{"formula": "Na2MnSnTe4", "sg": "P-4", "xc": "DD-PBE0", "reflectivity at 589 nm [%]": 30.75, "refractive index at a wavelength of 589 nm": 3.328, "k at 589 nm": 0.702, "refractive index at a wavelength of 193 nm": 1.572, "k at 193 nm": 1.999}
{"formula": "La4Rh2Cu3Au", "sg": "Cm", "case": "(001) biaxial strain, ε = +1%", "xc": "PET-MAD-S 1.6 (machine-learned potential)", "strain-induced change in total energy [meV per atom]": 0.938, "⟨σ∥⟩ (tension positive) [GPa]": 0.633}
{"formula": "C28H12F4N4O2S2", "sg": "P-1", "case": "at 3 gigapascals", "expt.": "C28H12F4N4O2S2 (P-1) at ambient pressure: volume = 11.58 Å³/atom (298 K, diffraction)", "xc": "rVV10", "average volume per atom [Å^3/atom]": 10}
{"formula": "InSe", "sg": "P6_3/mmc", "case": "initially wurtzite", "expt.": "InSe (R3m): formation enthalpy = -118 kJ/mol (powder, 298 K, standard enthalpy from Barin's thermochemical tables)", "xc": "r²SCAN+D3(BJ)", "formation enthalpy [eV atom⁻¹]": -0.4}
{"formula": "InGa2AlAs4", "sg": "P-42m", "xc": "HSEsol", "computed Eg (direct) [eV]": 1.367}
{"formula": "Pb3Cd2Se5", "sg": "R-3m", "case": "uniaxial strain ∥ [11-20]: +1%", "xc": "HSE06", "computed energy band gap [eV]": 0.9}
{"formula": "CuVF6", "sg": "R-3", "xc": "PBEsol", "isotropic shear modulus μ (Hill approximation) [GPa]": 21.32, "Young's modulus (Voigt–Reuss–Hill average) [GPa]": 50.78, "single-crystal elastic constant C11 [GPa]": 47.03, "single-crystal elastic constant C12 [GPa]": 1.94, "single-crystal elastic constant C13 [GPa]": 24.26}
{"formula": "PtNi", "sg": "R-3m", "case": "magnetic ordering: ferromagnetic", "expt.": "Ni0.5Pt0.5 (alloy, Fm-3m): saturation moment per atom = 0.22 μB (average moment per atom)", "xc": "PBEsol", "magnetic moment per atom [μ_B/atom]": 0.5}
{"formula": "ZrTiSe2Te2", "sg": "P3m1", "case": "at 4.5 gigapascals", "xc": "optB88-vdW", "density of states within about 0.2 eV of the Fermi energy [states/eV per atom]": 0.343}
{"formula": "Ni4Cu3", "sg": "I4/mmm", "case": "(001) biaxial strain, ε = +1.5%", "xc": "MACE-MPA-0 (machine-learned potential)", "strain-induced change in total energy [meV per atom]": 2.800, "⟨σ∥⟩ (tension positive) [GPa]": 2.500}
{"formula": "MgAl2SnO6", "sg": "P-3m1", "case": "at 6 gigapascals", "xc": "r2SCAN", "median energy of optical excitations [eV]": 11.22}
{"formula": "Lu3ZrRu4", "sg": "C2/m", "xc": "r2SCAN", "crystallographic density Dx [g/cm^3]": 11.84, "nearest-neighbor distance averaged over all atoms [Å]": 2.810, "lattice parameter a [Å]": 9.332, "b [Å]": 6.596, "lattice parameter c [Å]": 10.40, "cell angle beta (conventional cell) [deg]": 116.6}